DFT results

We ran HSE06 on Pb2CaMoO6 [C2/m, no. 12] and found that its enthalpy of formation is -1.83 eV atom⁻¹.
When HfSn2GeO8 [Pmmm, no. 47] is calculated with r²SCAN, the lattice constant a is 3.127 Å, the b lattice parameter is 6.651 Å, the cell length c is 6.686 Å, the ρ is 7.363 g/cm³ and the average nearest-neighbour interatomic distance is 1.998 Å.
When Ru3Ga [I4/mmm] is calculated with LDA, the enthalpy of formation is 0.02 eV atom⁻¹.
When Mg2SSe [P-4m2, no. 115] is calculated with r²SCAN, the volume is 24.8 Å3/atom.
When MgZrCu4 [F-43m, no. 216] is calculated with SevenNet-l3i5 (machine-learned potential), the enthalpy of formation is -0.17 eV atom⁻¹.
We ran LDA on NaO [C2/m, no. 12] and found that its volume is 12.9 Å3/atom. Experiment gives NaO (P-62m) a volume of 12.48 Å³/atom (diffraction).
We ran rev-vdW-DF2 on Ta2NiIrPt2Zn2 [C222, no. 21] (under biaxial strain of -1.6% in the (001) plane) and found that its average DOS within approximately ±0.2 eV of the Fermi level is 0.609 states/eV per atom.
We ran PBEsol on PtNi3Se6 [R3, no. 146] and found that its volume is 17.6 Å3/atom.
When Au2MgSiO4 [C2/m] is calculated with MACE-MPA-0+D3(BJ) (machine-learned potential), the bulk modulus K is 160 GPa.
We ran PBEsol on Y3Ga2InN6 [C2/m, no. 12] (remark: doubtful: the gap is so narrow that the bands may be inverted) and found that its effective mass of electrons is 0.09 m_0.
When GeSi7 [P-4m2, no. 115] (under biaxial strain of +4.5% in the (001) plane) is calculated with LDA, the strain-induced change in total energy is 37.96 meV/atom and the direction-averaged in-plane stress σip (positive for tension) is 6.404 GPa.
We ran HSE12s on Mg2ZnAs2 [P3m1, no. 156] (-2.25% equibiaxial strain in (0001), other strain components zero) and found that its computed band gap is 1.25 eV.
When SrCaSb4 [P-1, no. 2] is calculated with PBEsol, the mean nearest-neighbour (NN) distance of calcium for a coordination number of 10 is 3.386 Å.
We ran SCAN on In3NPAs [P3m1, no. 156] (P = 2 GPa) and found that its average DOS within approximately ±0.2 eV of the Fermi level is 0.100 states/eV per atom.
We ran r²SCAN on Cs2AuI [Cmcm, no. 63] and found that its computed minimum direct band gap is 1.331 eV.
We ran HSE06 on titanite (CaTiSiO5) [C2/c, no. 15] and found that its computed band gap is 4.73 eV.
We ran HSE06 on Sr2CaO3 [P-3m1, no. 164] (under biaxial strain of -1% in the (0001) plane) and found that its computed band gap is 4.83 eV.
We ran PET-OMat-S+D3(BJ) (machine-learned potential) on trigonal Se (under biaxial strain of -2.25% in the (10-10) plane) (remark: without LO-TO splitting) and found that its top zone-centre optical mode is 212 cm^-1. As measured, unstrained Se (trigonal, P3121) has a highest zone-centre phonon of 237 cm⁻¹ (A1 mode, Raman scattering).
When NbWMoO9 [P3m1, no. 156] is calculated with PET-OMat-S (machine-learned potential), the Voigt–Reuss–Hill shear modulus is 39.92 GPa, the E_Hill is 109.6 GPa, the C11 is 209.8 GPa, the C12 is 114.7 GPa, the C13 is 110.7 GPa and the C33 is 200.1 GPa.
When Zr3Sc2Zn [P4/mmm, no. 123] is calculated with PET-OMat-S (machine-learned potential), the enthalpy of formation is -0.06 eV atom⁻¹.
When RhTi3 [Pm-3m, no. 221] is calculated with LDA (VWN), the average DOS within approximately ±0.2 eV of the Fermi level is 1.867 states/eV per atom and the ⟨vF⟩ is 2.508 10⁵ m/s.
We ran M06-SX on NaCl-type ScS (uniaxial strain ε = -0.75% along [001]) and found that its computed band gap is 0.00 eV. Experiment gives unstrained ScS (Fm-3m) a band gap of 0 eV (metallic, no gap).
When LuIn3GaN5 [R3m] is calculated with HSE06, the lowest optical phonon frequency at Γ (imaginary shown as negative) is 46.06 cm^-1.
We ran r²SCAN on Mg2NH [R-3m] and found that its computed minimum direct band gap is 2.590 eV.
When LaAgMg4In [P4/mmm, no. 123] is calculated with HSE06, the volume is 25.1 Å3/atom.
When tetradymite-type Bi2Se2Te (+3.6% shear deformation between [1-100] and [11-20]) is calculated with HSE06+D3(BJ), the computed band gap is 0.94 eV. In experiments on unstrained Bi2Se2Te (alloy, R-3m), the band gap is 0.25 eV (ARPES at 10-80 K).
When Ni2InF8 [C2/m, no. 12] (at the lattice parameters of Pd2InF8) is calculated with HSE06, the average DOS within approximately ±0.4 eV of the Fermi level is 0.190 states/eV per atom, the spin polarization ratio near the Fermi energy is 100 % and the maximum spin magnetic moment on a single atom is 1.430 μ_B.
When La2Se3 [P-3m1, no. 164] is calculated with PBEsol (remark: without LO-TO splitting), the top zone-centre optical mode is 175 cm^-1.
When 1T-HfSe2 (uniaxial strain ε = +1.6% along [1-100]) is calculated with LDA (remark: without LO-TO splitting), the top zone-centre optical mode is 218 cm^-1.
When AgPbSeF [P4/nmm, no. 129] (under biaxial strain of -1% in the (001) plane) is calculated with r²SCAN+rVV10+SOC, the strain-induced change in total energy is 1.120 meV/atom and the direction-averaged in-plane stress σip (positive for tension) is -0.913 GPa.
When InMnSn [P4/nmm, no. 129] is calculated with PET-OMat-S (machine-learned potential), the C44 is 28.90 GPa, the Voigt-Reuss-Hill Poisson ratio ν_VRH is 0.266, the longitudinal sound velocity vl (polycrystalline) is 3.568 km s⁻¹, the transverse wave speed cT in a polycrystalline solid is 2.014 km s⁻¹ and the Debye characteristic temperature from elastic data is 240.7 K.
When LiIn2SbS2 [I-4m2, no. 119] is calculated with GAM, the volume is 28.3 Å3/atom.